crystal & space group & system & functional & remark & result & experimental value \\
\hline
W9Tl2Si16 & C2 & mid pair & PET-MAD-S 1.6 (machine-learned potential) & - & interaction energy of the pair (negative for attraction) -0.514 eV & - \\
VPd3 & Pm-3m & Cd substituting for V, 1 in 8 & r2SCAN & - & lattice constant a 3.889 Å; mean distance from the doped site to its 12 nearest neighbours 2.811 Å; change in volume per atom 0.566 % & - \\
Ni9SiSb2 & P4/mmm & neutral point defect V_Si, 48-atom host supercell, chemical potentials taken from the elemental phases & r2SCAN & - & defect formation energy 2.9 eV & - \\
YFe2GeP & I4mm & - & WC & - & density of states within about 0.4 eV of the Fermi level 0.670 states/eV per atom & - \\
SrW2O6 & C2/m & (010) surface, 17.6 Å film & HSE06 & - & electron affinity 4.1 eV & - \\
B-vanadia & - & point defect C_O (site 1 of 3), with 5% carbon & r2SCAN & - & calculated widest gap near the Fermi level 0.521 eV; calculated gap between filled and empty levels 0.521 eV & undoped V2O5 (orthorhombic layered (Pmmn)): optical gap = 2.38 eV (optical reflectance) \\
Mg2Cd2HgTe5 & Imm2 & (100) surface, 6.9 Å film & r2SCAN & - & electron affinity 3.5 eV & - \\
Ba2VPO7 & Cm & neutral Ba interstitial, 33-atom cell & DD-RSH-CAM & doubtful & calculated widest gap near the Fermi level 5.854 eV & - \\
Hf2S2SeTe & P1 & - & optB88-vdW & - & density of states within about 0.4 eV of the Fermi level 0.176 states/eV per atom & - \\
Ti3Ir2NiGa3 & P-62m & (10-10) slab, film 18.4 angstroms in thickness & r²SCAN-L & - & density of states within about 0.2 eV of the Fermi level 0.557 states/eV per atom & - \\
La3RuIn & P63/mmc & (10-10) surface, 19.5 Å film & PBEsol & - & work function 3.0 eV & - \\
TiSi6C7 & Imm2 & point defect Ge_Si (site 1 of 3), with 16.7% germanium & GFN1-xTB (tight binding) & - & calculated widest gap near the Fermi level 1.038 eV; calculated gap between filled and empty levels 1.038 eV & - \\
PdAu2Cu4Sn5 & P3m1 & point defect Ni_Cu (site 1 of 4), sublattice concentration 1/12 & r²SCAN+rVV10 & - & density of states within about 0.4 eV of the Fermi level 0.400 states/eV per atom & - \\
VW2Cr3 & P4/mmm & (101) slab, film 11.2 angstroms in thickness & r2SCAN & - & mean distance to the nearest neighbour 2.490 Å; distance between the film's outermost nuclei 10.04 Å; shortest distance between two atoms 2.385 Å & - \\
NiBi4 & P4/nbm & (100) slab, film 13.0 angstroms in thickness & HSE06 & - & calculated band gap 0.0 eV & - \\
LaRh6Ge4 & P-6m2 & neutral point defect V_Ge (9-fold site), 33-atom supercell & HISS & - & density of states within about 0.4 eV of the Fermi level 0.341 states/eV per atom & - \\
CdZn2STe2 & Imm2 & - & HSE06 & - & calculated widest gap near the Fermi level 1.593 eV; calculated gap between filled and empty levels 1.593 eV & - \\
Ti2VPtN & Cmmm & - & MACE-MPA-0 (machine-learned potential) & - & volume 13 Å³ per atom & - \\
B-type scandium(III) oxide & C2/m & point defect La_Sc (site 3 of 3), sublattice concentration 1/12 & r²SCAN+rVV10 & - & substitution energy 1.8 eV & - \\
Al12GeP7As2Sb2 & P1 & mid pair & r2SCAN & - & shortest distance between the two Ge atoms 5.581 Å & - \\
WSnS4 & Cm & point defect Fe_W, sublattice concentration 1/6 & HSE06 & - & density of states within about 0.4 eV of the Fermi level 0.150 states/eV per atom; spin polarisation near the Fermi level 9.22 %; net spin moment of the cell 0.190 μB; largest spin moment on one atom 2.739 μB & - \\
alpha-BFO & - & - & LDA & - & largest spin moment on one atom 3.505 μB & ordered moment = 3.7 μB (perovskite, for Fe, neutron diffraction) \\
Zn8S6TeSe & Pm & - & LDA & - & mean electron mass 0.14 electron masses & - \\
Hf2VTe6 & P-1 & point defect Fe_V, sublattice concentration 1/4 & rVV10 & - & density of states within about 0.4 eV of the Fermi level 0.503 states/eV per atom; spin polarisation near the Fermi level 23.39 %; net spin moment of the cell 6.86 μB; largest spin moment on one atom 2.017 μB & - \\
CeNiSb2 & P4/nmm & neutral point defect V_Ni, 32-atom supercell & PBEsol & - & density of states within about 0.4 eV of the Fermi level 2.151 states/eV per atom & - \\
Zr2Cu2Si2AsP & P4mm & neutral Cu interstitial, 32-atom cell, from the pure elements & HSE06 & doubtful: it includes the strain energy of another functional's geometry & defect formation energy 1.4 eV & - \\
Y2Zn2In & P4/mbm & La substituting for Y, 1 in 12 & r2SCAN & - & lattice constant a 7.215 Å; lattice constant c 4.408 Å; mean distance from the doped site to its 15 nearest neighbours 3.431 Å; change in volume per atom 1.177 % & - \\
YHfNi & P4/nmm & - & HSE06 & - & density of states within about 0.2 eV of the Fermi level 0.792 states/eV per atom & - \\
anti-ReO3 cuprous nitride & - & point defect Ti_Cu, sublattice concentration 1/24 & LDA & doubtful & net spin moment of the cell 0.200 μB; largest spin moment on one atom 0.126 μB & - \\
Ba2PI & R-3m & (11-20) slab, film 11.7 angstroms in thickness & HSE12+SOC & - & ionization potential 3.5 eV & - \\
Sc4Hf3Zr3Co4 & P-1 & - & mBEEF & - & density of states within about 0.4 eV of the Fermi level 1.088 states/eV per atom & - \\
CuAuSn & F-43m & neutral point defect Sn_Au, 24-atom supercell & r2SCAN & - & density of states within about 0.4 eV of the Fermi level 0.350 states/eV per atom & - \\